Calculated properties

Cs2ZnSn3Se8 [P2_12_12_1], cell and ions relaxed in r2SCAN+rVV10 by HSE06 with spin-orbit coupling => calculated band gap 1.93 eV; vs experiment: band gap 2.12 eV (orthorhombic)
Cs3Cu2I5 [Pnma], on the r2SCAN+rVV10 structure by DD-RSH-CAM with spin-orbit coupling => calculated band gap 5.28 eV; vs experiment: optical gap 4.25 eV (as the lowest-energy peak, at 10 K, by photoluminescence excitation spectroscopy, on a single crystal)
natisite-type Li2TiGeO5 by PBE0 => calculated band gap 6.38 eV
chalcopyrite MgSiP2 by HSE06+D3 => calculated band gap 1.86 eV; vs experiment: band gap 2.34 eV (chalcopyrite, UV-vis-NIR transmittance)
Nd3Te4 [I-43d] by r2SCAN-L (remark: 4f levels left out) => calculated band gap 0.00 eV
matlockite-type PbBrF by DFT-r2SCAN => calculated band gap 2.97 eV
hexagonal LaBr3 by PBE0 => calculated band gap 5.38 eV; vs experiment: band gap 5.9 eV
wolframite InTaO4 [P2/c] by r2SCAN+rVV10 => calculated band gap 4.29 eV